{"formula": "Fe9CoPd2", "sg": "P4/mmm", "case": "+1.5% biaxial strain in the (001) plane", "xc": "DFT (PBEsol)", "average volume per atom [Å³/atom]": 12.0}
{"formula": "ordered AlSe₀.₇₅S₀.₂₅", "sg": "P3m1, trigonal", "xc": "PET-MAD-S 1.6+D3(BJ) (machine-learned potential)", "average volume per atom [Å³/atom]": 24.1}
{"formula": "3C-SiC", "sg": "F-43m", "case": "at 10 GPa", "xc": "DFT (PBE)", "average volume per atom [Å³/atom]": 10.1, "expt.": "SiC (F-43m) at ambient pressure: volume 10.35 Å³/atom (diffraction)"}
{"formula": "Mg2TiGeO6", "sg": "R3", "case": "-1% biaxial strain in the (0001) plane", "xc": "DFT-LDA", "average volume per atom [Å³/atom]": 9.6}
{"formula": "AgLi2CuS2", "sg": "P-6m2", "xc": "DFT (PBEsol)", "average volume per atom [Å³/atom]": 15.6}
{"formula": "InSb (indium(III) antimonide)", "xc": "MACE-MPA-0 (machine-learned potential)", "average volume per atom [Å³/atom]": 36.1, "expt.": "volume 33.85 Å³/atom (diffraction)"}
{"formula": "Al₅CuW₂", "sg": "P4/mmm, tetragonal", "case": "biaxially strained by +1.6% in the (110) plane", "xc": "DFT (PBE)", "average volume per atom [Å³/atom]": 15.2}
{"formula": "Li₂O₆TeZr", "sg": "R3, rhombohedral", "case": "biaxially strained by +1.6% in the (0001) plane", "xc": "LDA+SOC", "average volume per atom [Å³/atom]": 10.6, "expt.": "unstrained Li2O6TeZr (R3): volume 10.69 Å³/atom (diffraction)"}
{"formula": "CsAu3O2", "sg": "P-3m1", "case": "-2.25% biaxial strain in the (10-10) plane", "xc": "vdW-DF-cx", "remark": "doubtful: it relaxed to a cell whose proportions differ from the given one's by over 8%", "average volume per atom [Å³/atom]": 21.6}
{"formula": "O₉Pb₂SnTi₃", "sg": "P4/mmm, tetragonal", "case": "pressure: 4 GPa", "xc": "DFT (PBE)", "average volume per atom [Å³/atom]": 12.2}
{"formula": "CoFe₃Ni₇Pd", "sg": "Pmm2, orthorhombic", "xc": "EAM (force field)", "average volume per atom [Å³/atom]": 11.5}
{"formula": "MoSe₃TeZr", "sg": "P3m1, trigonal", "case": "biaxially strained by -2.4% in the (0001) plane", "xc": "r2SCAN+rVV10", "average volume per atom [Å³/atom]": 23.3}
{"formula": "ilmenite sodium antimonate", "sg": "R-3, rhombohedral", "xc": "revPBE", "average volume per atom [Å³/atom]": 14.5, "expt.": "volume 12.92 Å³/atom (diffraction)"}
{"formula": "Fe3CoNi8", "sg": "Pmmm", "xc": "DFT (PBEsol)", "average volume per atom [Å³/atom]": 10.6}
{"formula": "PtNi3SiGe3", "sg": "Pm", "xc": "SevenNet-0 (machine-learned potential)", "average volume per atom [Å³/atom]": 14.1}
{"formula": "ordered InP₀.₅As₀.₅", "sg": "Cm, monoclinic", "xc": "GFN1-xTB (tight binding)", "average volume per atom [Å³/atom]": 27.3}
{"formula": "MoPb₂", "sg": "P6₄22, hexagonal", "case": "[1-100] axis strained uniaxially by -1.5%", "xc": "DFT (PBE)", "average volume per atom [Å³/atom]": 22.4}
{"formula": "AlAs (aluminum arsenide)", "case": "biaxially strained by -1.5% in the (001) plane", "xc": "CHGNet 0.3.0+D3(BJ) (machine-learned potential)", "average volume per atom [Å³/atom]": 22.5, "expt.": "unstrained AlAs (F-43m): volume 22.67 Å³/atom (diffraction)"}
{"formula": "ordered InSb₀.₅As₀.₅", "sg": "P-4m2, tetragonal", "xc": "PET-OMat-S (machine-learned potential)", "average volume per atom [Å³/atom]": 33.0}
{"formula": "Ga₂InP₃", "sg": "Imm2, orthorhombic", "case": "pressure: 8 GPa", "xc": "DFT (PBEsol)", "average volume per atom [Å³/atom]": 19.9}
{"formula": "AlGa₅N₆", "sg": "P31m, trigonal", "case": "biaxially strained by +4.5% in the (0001) plane", "xc": "PET-OMat-S (machine-learned potential)", "average volume per atom [Å³/atom]": 12.4}
{"formula": "ordered CoGe₀.₂₅Si₀.₇₅", "sg": "R3, rhombohedral", "case": "biaxially strained by +3% in the (0001) plane", "xc": "DFT (PBEsol)", "average volume per atom [Å³/atom]": 11.4}
{"formula": "bcc iron", "sg": "Im-3m, cubic", "xc": "PW91", "average volume per atom [Å³/atom]": 11.5, "expt.": "volume 11.76 Å³/atom (298 K, diffraction)"}
{"formula": "Cd8S3Se5", "sg": "P2/m", "xc": "DFT-LDA", "average volume per atom [Å³/atom]": 20.9}
{"formula": "O₄TaV", "sg": "Cmmm, orthorhombic", "xc": "PET-OMat-S (machine-learned potential)", "average volume per atom [Å³/atom]": 11.5}
{"formula": "ordered K₀.₅Li₀.₅BiO₃", "sg": "R32, rhombohedral", "xc": "PET-OMAD-S (machine-learned potential)", "average volume per atom [Å³/atom]": 13.6}
{"formula": "C₂LiMnO₆", "sg": "R32, rhombohedral", "xc": "PET-OMat-S (machine-learned potential)", "average volume per atom [Å³/atom]": 10.3}
{"formula": "CrFeO₃", "sg": "R3c, rhombohedral", "case": "biaxially strained by +1% in the (0001) plane", "xc": "DFT (PBE)", "average volume per atom [Å³/atom]": 10.0}
{"formula": "Ba₂O₆TaTi", "sg": "P4/mmm, tetragonal", "case": "pressure: 12 GPa", "xc": "PET-OMat-S (machine-learned potential)", "average volume per atom [Å³/atom]": 12.8}
{"formula": "O₃P₂Y₄", "sg": "P-6m2, hexagonal", "xc": "SevenNet-0+D3(BJ) (machine-learned potential)", "average volume per atom [Å³/atom]": 18.5}
{"formula": "O₆SnSr₂Zr", "sg": "I4/m, tetragonal", "xc": "SevenNet-l3i5 (machine-learned potential)", "average volume per atom [Å³/atom]": 14.1}
{"formula": "Cu₂ZnSnSe₄ (CZTSe)", "sg": "I-42m, tetragonal", "xc": "r2SCAN meta-GGA", "average volume per atom [Å³/atom]": 23.1, "expt.": "volume 22.93 Å³/atom (diffraction)"}